formula; symmetry; case; experiment; theory; result
In5GaP4Sb2; No. 21; uniaxially strained by +1% along [010]; -; B1WC; theoretical minimum direct band gap 0.548 eV
Ag2Ga2SSe3; C2; +1.6% biaxial strain in the (001) plane, other dimensions held; -; HSE06; "theoretical minimum direct band gap 1.495 eV; strain energy 4.795 meV per atom; direction-averaged in-plane stress σip (positive for tension) 1.919 GPa"
cubic strontium dichloride; -; +2.4% (111) biaxial strain, out-of-plane dimension fixed; unstrained SrCl2 (Fm-3m): band gap 7.5 eV (Cl K and L2); r2SCAN; theoretical minimum direct band gap 6.013 eV
BaCu2O2; I41/amd; -; -; HSE06; theoretical minimum direct band gap 2.606 eV
ordered MgS0.2Se0.8; No. 71; uniaxially strained by +3.6% along [010]; -; HSE06; theoretical minimum direct band gap 2.858 eV
Ga2S2Te; No. 109; uniaxially strained by -1.5% along [100]; -; HSE06; theoretical minimum direct band gap 3.081 eV
rocksalt aluminium nitride; -; (001) biaxial strain, ε = -2.4%; AlN (F-43m): smallest direct gap 5.93 eV (film, spectroscopic ellipsometry); mBEEF; theoretical minimum direct band gap 6.960 eV
InZnF3; No. 221; -; -; GW (G0W0@r²SCAN); theoretical minimum direct band gap 5.139 eV
MgSe (magnesium selenide); No. 160; uniaxially strained by +2% along [1-100]; unstrained MgSe (zinc blende, F-43m): band gap 4.05 eV (300 K); SCAN+rVV10; theoretical minimum direct band gap 3.251 eV
Ba2Ag2SeTeF2; No. 99; (100) biaxial strain, ε = -1.5%; -; HSE06; "theoretical minimum direct band gap 2.194 eV; strain energy 3.019 meV per atom; direction-averaged in-plane stress σip (positive for tension) -1.371 GPa"
Ga3P2Sb; No. 8; in the Ga3As2Sb lattice; Ga3P2Sb (alloy, F-43m): band gap 1.65 eV (film); HSE12; theoretical minimum direct band gap 0.566 eV
Ra3BaO4; Cmmm; on the lattice of Ra3SrO4; -; optB86b-vdW; theoretical minimum direct band gap 1.667 eV